With DFT-PBEsol, we obtain for 36H-SiC (+0.5% equibiaxial strain in (0001)) an a-axis length of 3.094 Å, a c-axis length of 90.54 Å, a calculated density of 3.193 g cm⁻³, an avg. NN distance r_NN of 1.890 Å, a shortest center-to-vertex distance in the Si coordination polyhedron of 1.889 Å and a longest Si bond length in the first coordination shell of 1.895 Å. Measurements on unstrained SiC (P3m1) find a = 3.078, c = 90.65 Å (diffraction). Measurements on unstrained SiC (hexagonal or cubic) find a density of 3.217 g/cm³.
With DFT-r2SCAN, we obtain for Ti4NbMo3Fe4 intermetallic (P2/m) an a-axis length of 5.137 Å, a b lattice parameter of 5.143 Å, a c-axis length of 6.628 Å, a calculated density of 7.544 g cm⁻³, an avg. NN distance r_NN of 2.547 Å and a conventional unit cell angle β of 90.08 deg.
Calculations on AgNi2VS4 (P-42m) with DFT-PBEsol yield an a-axis length of 5.258 Å, a c-axis length of 5.683 Å, a calculated density of 4.275 g cm⁻³, an avg. NN distance r_NN of 2.238 Å, a shortest center-to-vertex distance in the Ni coordination polyhedron of 2.200 Å and a longest Ni bond length in the first coordination shell of 2.200 Å.
With DFT-PBEsol, we obtain for Nb3V3Ge2Si (P-62m) (at p = 20 GPa) an a-axis length of 6.607 Å, a c-axis length of 3.248 Å, a calculated density of 8.181 g cm⁻³, an avg. NN distance r_NN of 2.460 Å, a shortest center-to-vertex distance in the V coordination polyhedron of 2.340 Å and a longest V bond length in the first coordination shell of 2.918 Å.
With DFT-r2SCAN, we obtain for Ir4Zr4Si3Ge (Pm) (uniaxial strain ∥ [100]: -4.5%) an a-axis length of 6.283 Å, a b lattice parameter of 4.042 Å, a c-axis length of 7.519 Å, a calculated density of 11.22 g cm⁻³, an avg. NN distance r_NN of 2.544 Å and a shortest center-to-vertex distance in the Ge coordination polyhedron of 2.492 Å.
Calculations on NaRhF6 (sodium rhodium fluoride) (R-3) (+1% equibiaxial strain in (0001)) with DFT-r2SCAN (remark: doubtful: the cell may not be fully relaxed) yield an a-axis length of 5.137 Å and a calculated density of 3.595 g cm⁻³. As measured, unstrained NaRhF6 (R-3) has a = 5.24, c = 14.62 Å (powder XRD).
With r2SCAN+D3(BJ), we obtain for VB2F8 (C2/m) an a-axis length of 9.380 Å, a b lattice parameter of 5.679 Å, a c-axis length of 4.856 Å, a calculated density of 2.953 g cm⁻³, an avg. NN distance r_NN of 1.460 Å and a conventional unit cell angle β of 102.6 deg.
With DFT-r2SCAN, we obtain for Ag3Hg2In3Se8 (P-4) an a-axis length of 6.155 Å, a c-axis length of 12.00 Å, a calculated density of 6.211 g cm⁻³ and an avg. NN distance r_NN of 2.626 Å.
With DFT-r2SCAN, we obtain for La2MgSiSe6 (R-3) an a-axis length of 7.241 Å, a c-axis length of 16.16 Å, a calculated density of 5.457 g cm⁻³ and an avg. NN distance r_NN of 2.586 Å.
With DFT-r2SCAN, we obtain for Al2In3P2Sb3 (R3m) (uniaxial strain ∥ [1-100]: +2.4%) an a-axis length of 4.417 Å, a c-axis length of 52.94 Å, a calculated density of 4.674 g cm⁻³, an avg. NN distance r_NN of 2.591 Å, a shortest center-to-vertex distance in the Al coordination polyhedron of 2.361 Å and a longest Al bond length in the first coordination shell of 2.693 Å.
With r2SCAN+rVV10, we obtain for Pt4ZrS7Se3 (P3m1) an a-axis length of 3.620 Å, a c-axis length of 26.56 Å, a calculated density of 7.346 g cm⁻³, an avg. NN distance r_NN of 2.455 Å, a shortest center-to-vertex distance in the S coordination polyhedron of 2.403 Å and a longest S bond length in the first coordination shell of 2.548 Å.
Calculations on CoCu2Al4 intermetallic (C2/m) (+3% equibiaxial strain in (001)) with DFT-r2SCAN yield an a-axis length of 8.590 Å, a b lattice parameter of 2.857 Å, a c-axis length of 7.607 Å, a calculated density of 5.228 g cm⁻³, an avg. NN distance r_NN of 2.538 Å and a shortest center-to-vertex distance in the Cu coordination polyhedron of 2.612 Å.
Calculations on MnCo3Pd intermetallic (Imm2) (-2.4% equibiaxial strain in (010)) with DFT-PBEsol (remark: doubtful) yield an a-axis length of 2.466 Å, a b lattice parameter of 3.563 Å, a c-axis length of 12.52 Å, a calculated density of 10.21 g cm⁻³, an avg. NN distance r_NN of 2.361 Å and a shortest center-to-vertex distance in the Mn coordination polyhedron of 2.335 Å.
With r2SCAN+rVV10, we obtain for CO2 (Cmce) (remark: doubtful) an a-axis length of 5.284 Å, a b lattice parameter of 4.757 Å and a c-axis length of 6.433 Å.
With r2SCAN+D3(BJ), we obtain for Ti2PtSe6 (titanium platinum selenide) (C2/m) (at p = 1.5 GPa) an a-axis length of 15.56 Å, a b lattice parameter of 3.583 Å, a c-axis length of 7.257 Å, a calculated density of 6.548 g cm⁻³, an avg. NN distance r_NN of 2.519 Å and a shortest center-to-vertex distance in the Se coordination polyhedron of 2.506 Å.
Calculations on FeBr3 (iron bromide) (R-3) (at p = 0.5 GPa) with r2SCAN+rVV10 yield an a-axis length of 6.375 Å, a c-axis length of 17.99 Å, a calculated density of 4.650 g cm⁻³, an avg. NN distance r_NN of 2.529 Å, a shortest center-to-vertex distance in the Fe coordination polyhedron of 2.529 Å and a longest Fe bond length in the first coordination shell of 2.533 Å. Experimentally, FeBr3 (hexagonal, R-3) at ambient pressure has a density of 4.5 g/cm³. Experimentally, FeBr3 (α-TiCl3 type, R-3) at ambient pressure has a = 6.42, c = 18.4 Å (X-ray diffraction).